trigonal Mn3Co2Ni (#164) by DFT (r2SCAN) → magnetization M 2.19 μB per atom
FeS (Fm-3m) by DFT (PBEsol) (remark: not the ground state) → magnetization M 1.31 μB per atom
cubic CoNi2 (#225) by optB88-vdW → magnetization M 1.03 μB per atom
hexagonal TiNbCo6 (#187), +1.5% shear strain between [0001] and [1-100] by revTPSS → magnetization M 0.00 μB per atom
Cu3Au-type MnNi3 by DFT (PBE) → magnetization M 1.15 μB per atom [lab value: saturation moment per atom 1.1 μB (Cu3Au type, 0 K, ordered state)]
trigonal Ba3CdV2O9 (#164) by PBE+U → magnetization M 0.00 μB per atom
L10 NiFe (P4/mmm) by DFT (r2SCAN) → magnetization M 1.71 μB per atom [lab value: Fe0.5Ni0.5 (alloy, Fm-3m): saturation moment per atom 1.65 μB (magnetisation)]
orthorhombic Cr2MoN3 (#71) by DFT (r2SCAN) (remark: doubtful) → magnetization M 0.72 μB per atom